Computed values

* Li2MoO3(TeO3) (space group P21/c): BLYP cell volume per atom 13 Å3/atom [observed: volume = 12.17 Å³/atom (293 K, diffraction)]
* orthorhombic Ca10Ge16B6O51 (space group #32): r2SCAN+D3 cell volume per atom 11 Å3/atom
* zircon-type TbPO4: DFT (PBEsol) G_iso 62.5 GPa, effective isotropic Young modulus Y 165 GPa, ν (polycrystalline) 0.317, elastic stiffness constant C11 279 GPa, elastic stiffness constant C12 31.9 GPa, elastic stiffness constant C13 99.7 GPa
* Ti2GeC MAX phase: OFR2 compressional wave velocity vp 7.48 km/s, transverse acoustic velocity 4.46 km/s, T_Debye 622 K [observed: Debye temperature = 625 K (211 MAX phase, calorimetric)]
* cubic GaPd (space group #198): rev-vdW-DF2 unit-cell edge length a 4.932 Å [observed: a = 4.897 Å (295 K, diffraction)]
* orthorhombic Cu2Y (space group #74): BEEF-vdW, with its ensemble's spread formation energy per atom -0.3 eV/atom
* pyrochlore Ti2Y2O7 (space group #227): PET-MAD, harmonic, on a structure that the potential relaxed and DFT didn't (remark: without LO-TO splitting) highest phonon wavenumber at q = 0 (without LO–TO splitting) 765 cm^-1
* cubic LuH2: LAK compressional wave velocity vp 4.46 km/s, transverse acoustic velocity 2.62 km/s, T_Debye 389 K [observed: Debye temperature = 361 K]
* double perovskite NbAlSr2O6: HSE06+D3 formation energy per atom -3.2 eV/atom
* m-GaTe, on the r2SCAN+rVV10 structure: r2SCAN0 calculated energy band gap 2.5 eV [observed: band gap = 1.66 eV (monoclinic layered, photoluminescence)]
* spinel Mn2ZnO4: HSE06+D3 (remark: without LO-TO splitting) highest phonon wavenumber at q = 0 (without LO–TO splitting) 707 cm^-1 [observed: highest zone-centre phonon = 679 cm⁻¹ (tetragonal spinel, ceramic, 300 K, micro-Raman scattering)]
* CaV2O6 (space group C2/m): hybrid DFT (HSE06) (remark: it relaxed far from the starting structure) calculated lowest direct bandgap 4.66 eV